DFT results

crystal, space group, case, method, remark, result, measured
6R-TaS2, R3m, -, r²SCAN+D3(BJ), -, ΔHf -1.3 eV per atom, TaS2 (hexagonal): formation enthalpy = -354 kJ/mol (298 K)
Sn3Si4C2Ge5, R3m, -, TASK, -, mean density of states in a window of roughly ±0.4 eV centred on EF 0.113 states/eV per atom, -
Co5Pd, P-3m1, cell parameters taken from Ir5Pd, r2SCAN meta-GGA, -, magnetization M 1.7 μB/atom, -
MoNi3, Pmmn, -, MACE-MPA-0 (machine-learned potential), -, cell volume per atom 12 Å³/atom, volume = 11.90 Å³/atom (diffraction)
Zr3WSe6, R-3, -, PET-OMat-S (machine-learned potential), without LO-TO splitting, highest Γ-point phonon frequency 241 cm⁻¹, -
ZrRhAu, I4mm, -, N12, -, cell volume per atom 17 Å³/atom, -
MnFe2Pt2Co, P4/mmm, -, DFT (PBEsol), -, ΔHf -0.1 eV per atom, -
Mo2TiSe6, P-31m, on the lattice of Zr2TiSe6, PBEsol+DMFT, -, largest lasting magnetic moment of any d shell in the paramagnetic regime 1.179 Bohr magnetons; maximum short-time (τ = 0) d-shell moment 2.153 Bohr magnetons; mass enhancement m*/m 2.090, -
Mo3Ru2Cu3, R32, -, vdW-DF-cx, -, mean density of states in a window of roughly ±0.2 eV centred on EF 0.666 states/eV per atom, -
Na2PbSnO4, P-6m2, -, DFT (PBEsol), -, cell volume per atom 16 Å³/atom, -
SnSSe, R3m, -, rVV10, -, cell volume per atom 24 Å³/atom, -
Na2PbI4, Cmmm, -, r2SCAN meta-GGA, -, cell volume per atom 39 Å³/atom, -
WMnFeGa, P-42m, -, N12, -, mean density of states in a window of roughly ±0.4 eV centred on EF 0.511 states/eV per atom; total energy with respect to the F-43m-ordered phase 55.47 meV atom⁻¹, -
Ta3Fe5, Cmmm, -, LDA (VWN), -, mean density of states in a window of roughly ±0.2 eV centred on EF 0.964 states/eV per atom; spin polarisation of the electronic states near the Fermi level -30.09 %; maximum spin magnetic moment on a single atom 1.778 Bohr magnetons, -
La5Sn2O12, C2/m, -, DFT (PBEsol), -, ΔHf -2.8 eV per atom, -
C20H8S2, P21/c, at p = 1.5 GPa, PET-OMAD-S+D3(BJ) (machine-learned potential), -, lowest optical phonon frequency at Γ (imaginary shown as negative) 49.72 cm⁻¹, -
Ba2SnTe3, C2/c, -, HSE06 hybrid DFT, -, calculated energy band gap 2.3 eV, -
MgPt5Sn, P4/mmm, -, HSE06 hybrid DFT, -, calculated energy band gap 0.0 eV, -
Cd2CoHgTe4, Pmm2, -, MACE-MPA-0 (machine-learned potential), -, ΔHf -0.2 eV per atom, -
In2Al4P3Sb3, P3m1, -, HSE12, -, calculated energy band gap 0.5 eV, -
Ca6AlFeO2, Fm-3m, -, DFT (PBEsol), -, cell volume per atom 22 Å³/atom, -
Pd2Pt2Ni3, Cmmm, -, DFT (PBEsol), -, magnetization M 0.4 μB/atom, -
LiScTiCoCu2Al3, Pm, -, r2SCAN meta-GGA, -, ρ_calc 4.671 g/cm^3; nearest-neighbor distance averaged over all atoms 2.530 angstrom; lattice constant a 7.096 angstrom; cell length b 2.917 angstrom; length of lattice vector c 7.139 angstrom; lattice parameter β (conventional cell) 118.1 degrees, -
Fe4Co3PtB4, Amm2, -, r2SCAN meta-GGA, -, ΔHf -0.2 eV per atom, -
YSc2In2N5, R3m, under uniaxial strain of +1% in the [0001] direction, r2SCAN meta-GGA, -, lattice constant a 3.294 angstrom; length of lattice vector c 40.39 angstrom; ρ_calc 6.279 g/cm^3; nearest-neighbor distance averaged over all atoms 2.314 angstrom; minimum distance from In to its nearest neighbors 2.331 angstrom; longest In–X distance (X = first-shell neighbor) 2.351 angstrom, -
Co2Pd2Ni3, R3m, -, EAM (force field), -, C44 54.27 GPa; polycrystalline Poisson's ratio ν (Hill average) 0.336; polycrystalline longitudinal elastic wave velocity vl 4.975 km s⁻¹; transverse elastic wave velocity in the polycrystal 2.474 km s⁻¹; Debye temperature (elastic) 358.1 K, -
WSe2, P-6m2, -, HSE06+D3, -, calculated energy band gap 1.9 eV, "WSe2 (P-6m2): optical gap = 1.74 eV (film, 1 layer, 0 K, photoluminescence of the neutral exciton)"
Mn3CoFe6Ni6, I4mm, "uniaxially strained by +3% along [001], zero transverse strain", HSE06 hybrid DFT, -, mean density of states in a window of roughly ±0.4 eV centred on EF 0.281 states/eV per atom; spin polarisation of the electronic states near the Fermi level -34.29 %; maximum spin magnetic moment on a single atom 3.828 Bohr magnetons, -
Mg4HgS4Te, Cm, -, DFT (PBEsol), -, electron band mass 0.20 m_e, -
WCo2, Fd-3m, AFM stacking of FM (001) layers, DFT (PBEsol), -, cell volume per atom 12 Å³/atom, -
C20H10N2, P-1, -, PET-OMAD-S+D3(BJ) (machine-learned potential), without LO-TO splitting, highest Γ-point phonon frequency 3121 cm⁻¹, -
CH3SiNO, Pnma, at p = 6 GPa, DD-r²SCANH, -, "calculated direct gap Eg,dir 8.323 eV", -